DFT results

r2SCAN predicts that LaNiO2 [P4/mmm] (+2.4% uniaxial strain along [001], other dimensions held) has a near-Fermi-level density of states (DOS, window half-width ≈ 0.2 eV) of 0.124 states/eV per atom, a spin polarization near the Fermi level of 64.85 %, a largest local spin magnetic moment μ_spin of 0.934 μB, an E(ε) − E(0) of 5.796 meV atom⁻¹ and an applied uniaxial stress (σ > 0 for tension) of 5.703 GPa. OFR2 predicts that Sr2La2ZnW2O12 [R-3] (remark: doubtful) has a hole eff. mass (directional harmonic avg.) of 1.703 mₑ. HSE06 gives Cd3Be2Se4Te [R3m] a computed band gap of 0.9 eV. PBEsol predicts that Pt2Co3In3 [P-62m] has a magnetization M of 0.5 μB per atom. PBEsol gives TiTaCo6 [Fm-3m] a V/N of 11 A^3/atom. HSE06 predicts that Mg4Zn2S3Te3 [P3m1] has a computed min. direct gap of 2.257 eV and a hole eff. mass (directional harmonic avg.) of 0.350 mₑ. MS1 predicts that U3O8 [Cmmm] (+0.75% biaxial strain in the (010) plane) has a V/N of 15 A^3/atom. Experiment gives unstrained U3O8 (C222) a volume of 15.08 Å³/atom (diffraction). r2SCAN predicts that CrRuFeAl [F-43m] has an E_f of -0.1 eV atom⁻¹. r2SCAN predicts that Ca3In4Al2 [C2/m] (remark: doubtful: this method may have relaxed the cell to another structure than the given one) has a V/N of 26 A^3/atom. PBEsol predicts that Pb3ZnSeTe3 [P3m1] has a lowest photon energy hν with α ≥ 10 μm⁻¹ of 1.550 eV, a reflectivity R(λ = 589 nm) of 37.25 %, a real refractive index (589 nm) of 3.865, an optical constant k at λ = 589 nm of 0.985, a real refractive index (193 nm) of 0.922 and an optical constant k at λ = 193 nm of 1.858. LDA predicts that Y4Sb3Bi [Cmmm] has a near-Fermi-level density of states (DOS, window half-width ≈ 0.2 eV) of 0.142 states/eV per atom. PBEsol gives NaIn2LaP2 [P-3m1] an E_f of -0.3 eV atom⁻¹. r²SCAN+D3(BJ) predicts that BaSbTe2F [C2/m] has a lattice constant a of 6.342 angstrom, a cell parameter along the b axis of 6.221 angstrom, a unit cell dimension c of 15.75 angstrom, a density of 5.703 g/cm³, an average nearest-neighbour interatomic distance of 2.733 angstrom and a lattice parameter β (conventional cell) of 91.90 deg. r2SCAN gives HfZrN2 [P-6m2] a V/N of 12 A^3/atom. PET-OMat-S (machine-learned potential) predicts that TaAgCu [P4/nmm] has a c11 of 210.8 GPa, a c12 of 108.8 GPa, a c13 of 106.1 GPa, a c33 of 164.6 GPa and a c44 of 48.72 GPa. PBEsol gives MnCu2B4 [Immm] a computed band gap of 0.0 eV. HSE06 gives Mn3ZnGe2 [P6/mmm] (remark: doubtful: it includes the strain energy of another functional's geometry) an E_f of 0.4 eV atom⁻¹. PET-MAD-S 1.6 (machine-learned potential) gives Cu2ZnGeS4 [Ama2] an E_f of -0.6 eV atom⁻¹. PET-OMat-S (machine-learned potential) gives FeTe [P63/mmc] an E_f of 0.1 eV atom⁻¹. r²SCAN+D3(BJ) predicts that C2H18CdN2O12S2 [P-1] (at 0.5 GPa) has a V/N of 9 A^3/atom. When C2H18CdN2O12S2 (P-1) at ambient pressure is measured, the volume is 9.09 Å³/atom (293 K, diffraction). HSE06+D3(BJ) predicts that Sn2Ta2SSe7 [P3m1] (+1.6% biaxial strain in the (0001) plane) has a near-Fermi-level density of states (DOS, window half-width ≈ 0.4 eV) of 0.278 states/eV per atom. HSEsol gives TiTa3Si2C6 [P3m1] a near-Fermi-level density of states (DOS, window half-width ≈ 0.4 eV) of 0.182 states/eV per atom. PBEsol predicts that AgCu3Zn4 [P4/mmm] (-1.5% uniaxial strain along [001]) (remark: doubtful: the k-mesh, or the interpolation on it, may be too coarse) has an E(ε) − E(0) of 0.512 meV atom⁻¹ and an applied uniaxial stress (σ > 0 for tension) of -0.966 GPa. PBE0-1/3+SOC predicts that Ge4H11NO2Te [Pmn21] has a computed band gap of 5.1 eV. HSE06 gives W3Pb [Pm-3n] (+1.5% biaxial strain in the (111) plane) a computed band gap of 0.0 eV. r2SCAN predicts that C6H12S2 [P-1] (remark: doubtful) has a hole eff. mass (directional harmonic avg.) of 5.200 mₑ. r2SCAN predicts that CaIrGaSn [Cmc21] (at 1.5 GPa) has a near-Fermi-level density of states (DOS, window half-width ≈ 0.2 eV) of 0.448 states/eV per atom. PBEsol gives V2Pt3 [Cmcm] a Debye temperature Θ_D from the average sound velocity of 367.7 K. SOGGA gives SrPdAs [P-6m2] a K_0 of 74 GPa. LDA gives Mg2ZnSnO4 [C2/m] (remark: doubtful: it relaxed to a cell whose proportions differ from the given one's by over 8%) an effective mass of electrons of 0.62 mₑ. LDA predicts that TaMnIrNi [Pmmm] has a near-Fermi-level density of states (DOS, window half-width ≈ 0.2 eV) of 0.791 states/eV per atom, a mean magnitude of the group velocity on the Fermi surface of 3.477 10⁵ m/s, a spin polarization near the Fermi level of 7.17 % and a largest local spin magnetic moment μ_spin of 1.311 μB. PBEsol gives Sr3Ta2TiO9 [P-3m1] an E_f of -3.1 eV atom⁻¹.